Simulation summary

When monoclinic indium(III) selenide [No. 8] is calculated with r²SCAN+rVV10, the energy given off on taking up O2 is 4.13 eV per molecule and the mass that the first step takes up as O2 is 10.3 %.

When hexagonal CoAuO$_2$ [No. 194] is calculated with r²SCAN, the bulk modulus is 214 GPa.

When trigonal Ta$_3$CN [No. 156] is calculated with r²SCAN, the formation energy is -0.83 eV/atom.

When hexagonal boron nitride is calculated with diffusion Monte Carlo on cohesion (with LDA's fixed nodes, against r²SCAN+rVV10), the correction by diffusion Monte Carlo to the cohesive energy is -0.11 eV per atom.

We ran r²SCAN on Ta2NbO8 [C2] and found that its mean voltage with Li down to 0.05 V is 0.99 V, its capacity for Li down to 0.05 V is 736 mAh/g and its change of volume with Li down to 0.05 V is 68 %.

When monoclinic SbSe$_3$ [No. 5] is calculated with r²SCAN+rVV10, the density is 5.75 g/cm³, the energy above competing phases is 95 meV/atom, the cohesive energy is 2.81 eV/atom and the states at Fermi level is 0.00 per eV per atom.

We ran r²SCAN on the (100) surface of tetragonal LuMn$_4$Si$_2$ [No. 136] and found that its work function is 3.66 eV.

When trigonal InB [No. 164] is calculated with r²SCAN, the formation energy is 0.08 eV/atom.

We ran r²SCAN on tetragonal CoSnGe [No. 129] and found that its volume is 17.0 Å³/atom.

We ran r²SCAN+rVV10 on cubic HfOs [No. 221] and found that its shear modulus is 135 GPa and its Young's modulus is 341 GPa.

When trigonal SrSn$_2$Bi$_2$As$_4$ [No. 164] is calculated with GGA-PBEsol, the bulk modulus is 46 GPa.

We ran r²SCANh on orthorhombic Rh$_2$WO$_6$ [No. 62] and found that its calculated least direct gap is 2.08 eV, its calculated band gap with spin-orbit coupling is 1.85 eV, its density is 7.66 g/cm³ and its energy above competing phases is 74 meV/atom.

We ran r²SCAN+rVV10 on CuCoAuSe3 [C2/m] and found that its net magnetic moment is 0.00 μB/atom.

When monoclinic Sr$_2$Mn(CO$_3$)F$_5$ [No. 14] is calculated with r²SCAN+U, the volume is 13.4 Å³/atom.

When YBiSnO6 [Pna21] is calculated with r²SCAN+rVV10, the net magnetic moment is 0.00 μB/atom.

We ran r²SCAN on Co2N [Pn-3m] and found that its largest atomic moment is 1.69 μB and its lead of parallel spins over the best other order is -52.6 meV per magnetic atom.

When monoclinic NiGa$_3$O$_3$ [No. 6] is calculated with r²SCAN, the formation energy is -1.54 eV/atom.

When trigonal AlMo$_2$N$_5$ [No. 147] is calculated with r²SCAN, the volume is 14.1 Å³/atom.

When orthorhombic copper metasilicate [No. 62] is calculated with r²SCAN+U, the calculated band gap is 2.22 eV. In experiments on CuSiO3 (dehydrated dioptase, R-3), the band gap is 3.52 eV (powder, 300 K, UV-VIS reflectance).

When monoclinic W$_2$Al$_4$Si [No. 12] is calculated with G0W0@HSE06 with spin-orbit coupling, the inversion energy by G0W0 (negative if inverted) is 0.20 eV, the margin of the class by G0W0 is 0.20 eV and the lasting inversion energy by G0W0 is 0.20 eV.

When orthorhombic GeSbSe [No. 52] is calculated with r²SCAN+rVV10, the density is 5.10 g/cm³, the energy above competing phases is 14 meV/atom and the cohesive energy is 3.33 eV/atom.

We ran r²SCANh on orthorhombic BVO [No. 40] and found that its formation energy is -1.96 eV/atom.

When tetragonal BaSrYBiO$_6$ [No. 86] is calculated with r²SCAN, the net magnetic moment is 0.00 μB/atom.

When Sc20Mn3Ni4 [Amm2] is calculated with r²SCAN, the volume is 20.9 Å³/atom.

When triclinic FeV$_2$O$_5$ [No. 2] is calculated with r²SCAN+U, the shear modulus is 62 GPa and the Young's modulus is 159 GPa.

When monoclinic Ti$_3$PtP$_2$ [No. 6] is calculated with r²SCAN+rVV10, the calculated band gap is 0.00 eV.

We ran r²SCAN on the (11-23) surface of Nb2VMn3 [R-3m] and found that its surface energy is 2.43 J/m2.

We ran HSE on tetragonal germanium disulfide [No. 80] and found that its calculated band gap is 3.84 eV. As measured, GeS2 (phase not stated) has a band gap of 3.4 eV.

We ran r²SCAN+rVV10 on the (221) surface of HfOSe [P213] and found that its surface energy is 1.04 J/m2.

We ran r²SCAN on monoclinic Pd$_5$Te$_7$ [No. 12] and found that its calculated band gap is 0.00 eV.

We ran r²SCAN on the (20-21) surface of trigonal TiCr$_3$Al$_2$ [No. 164] and found that its work function is 3.87 eV.

We ran r²SCAN on hexagonal YMo$_2$N$_3$ [No. 193] and found that its volume is 11.1 Å³/atom.